Cu2 Fr2 Te4 Ti1 (No. 21)
functional: DD-RSH-CAM
calculated band gap: 2.1 eV

ordered Ga0.5Al0.5P0.25Sb0.75 (No. 38)
functional: PBEsol
Debye temperature derived from elastic moduli: 292.9 K

ordered ZrW0.5Mo0.5 (No. 99)
functional: r2SCAN
atomic volume: 19 Å³ per atom

Al1 Au1 Ca1 Si2 (No. 119)
functional: HSE12s
calculated band gap: 0.0 eV

Ba2 Ir1 O6 Zn1 (No. 225), -2% biaxial strain in the (001) plane
functional: HSE06
remark: not the ground state
calculated band gap: 1.4 eV

ordered SnSe0.5S0.5 (No. 6)
functional: LDA
remark: doubtful
mixing energy relative to SnS and SnSe in the P21/m structure: 8.914 meV atom⁻¹

Be1 Te2 Zn1 (No. 122)
functional: PET-MAD-S 1.6 (machine-learned potential)
formation energy per atom: -0.5 eV/atom

Cu1 Nb1 Rh1 Ru1 (No. 47)
functional: PBEsol+DMFT
calculated band gap: 0.0 eV

In1 Li1 Mg1 O3 (No. 44)
functional: LDA
effective mass of electrons: 0.31 mₑ

Ag2 Au1 In1 (No. 123), on the lattice of AuInSn2
functional: MS2
mean density of states in a window of roughly ±0.2 eV centred on EF: 0.370 states/eV per atom

C3 Ga4 (No. 166)
functional: HISS
calculated direct gap Eg,dir: 2.872 eV

ScVO4 (P2/c), at 6 GPa
functional: PET-OMAD-S (machine-learned potential)
atomic volume: 10 Å³ per atom
measured: ScVO4 (I41/amd) at ambient pressure: volume 11.79 Å³/atom (296 K, diffraction)

Mg1 N1 Zr3 (No. 47)
functional: HSE06
formation energy per atom: -0.8 eV/atom

Ba4 Po1 Te3 (No. 221), +2.4% biaxial strain in the (001) plane, other dimensions held
functional: PBEsol
static dielectric constant κ: 14

rhombohedral BiFeO3, -0.5% uniaxial strain along [0001]
functional: mBJ
net spin moment: 0.0 μB/atom
measured: BiFeO3 (perovskite): saturation moment per atom 0.01 μB (in a saturating field, 5 K, weak ferromagnetism of canted antiferromagnet, epitaxial film, SQUID magnetometry)

LaFeIrSi2 (I-4m2)
functional: HSE06
formation energy per atom: -0.7 eV/atom

O2 Pb1 V1 (No. 166)
functional: BEEF-vdW
mean density of states in a window of roughly ±0.2 eV centred on EF: 1.021 states/eV per atom
Fermi velocity averaged over the Fermi surface: 2.011 10⁵ m/s
spin polarisation in the vicinity of the Fermi level: 92.20 %
highest spin moment of any atom: 1.747 μB

ordered Sc0.25In0.25Al0.5N (No. 12), +1.6% biaxial strain in the (100) plane
functional: PET-OMat-S (machine-learned potential)
elastic strain energy: 7.573 meV atom⁻¹
average of the two in-plane principal stresses (tension taken as positive): 7.152 GPa

Cu1 Sc1 Si1 (No. 189), on the lattice of ScRuSi
functional: PBEsol
mean density of states in a window of roughly ±0.2 eV centred on EF: 0.644 states/eV per atom

ZrTiZnGa (I-4m2)
functional: r2SCAN
(ρλ)_ab: 11.25 10⁻¹⁶ Ω m²
ρ0λ along c: 30.17 10⁻¹⁶ Ω m²

Hf1 O4 Si1 (No. 113)
functional: r2SCAN
ρ: 7.446 g/cm³
average distance from each atom to its closest neighbor: 1.831 Å
a-axis lattice constant: 4.495 Å
unit-cell parameter c: 5.972 Å
average distance from the Si site to its 6 nearest neighbors: 1.824 Å
measured: Hf1 O4 Si1 (zircon type (hafnon), I41/amd): density 6.97 g/cm³ (synthetic)

Mg2Hg4Se3S3 (P1)
functional: r2SCAN
formation energy per atom: -0.7 eV/atom

ScZr2ZnN (P4/mmm)
functional: rev-vdW-DF2
formation energy per atom: -1.0 eV/atom

ZnInPS (R3m), on the lattice of ZnGaPS
functional: r2SCAN
lowest zone-center optical phonon frequency (negative if imaginary): 41.40 cm-1
mean electronic dielectric constant ε∞: 7.149
direction-averaged n(0): 2.674

O6 Ta2 Zn1 (No. 5)
functional: r2SCAN
polycrystalline transverse sound velocity: 2.705 km s⁻¹
Debye temperature derived from elastic moduli: 388.1 K

Rb2HgSnTe4 (I-42m)
functional: r2SCAN
atomic volume: 46 Å³ per atom

Ga1 In2 P3 (No. 119), -2.25% biaxial strain in the (001) plane, other dimensions held
functional: PET-OMAD-S (machine-learned potential)
elastic strain energy: 11.88 meV atom⁻¹
average of the two in-plane principal stresses (tension taken as positive): -3.775 GPa

alpha-Li2O, +4.5% shear strain between [001] and [110]
functional: r2SCAN+D3(BJ)
calculated band gap: 5.8 eV
measured: unstrained Li2O (Fm-3m): band gap 8.0 eV (single crystal)

Ti2WIn (P4/mmm), +3% uniaxial strain along [110], other dimensions held
functional: HSE06
calculated band gap: 0.0 eV

Al1 Ru1 Ta1 (No. 189)
functional: r2SCAN+rVV10
atomic volume: 15 Å³ per atom

ordered ZnS0.8Te0.2 (No. 156)
functional: PBEsol
formation energy per atom: -0.7 eV/atom

O6 Ru2 Sr1 (No. 162), +0.75% shear strain between [1-100] and [0001]
functional: r2SCAN
lowest zone-center optical phonon frequency (negative if imaginary): 104.3 cm-1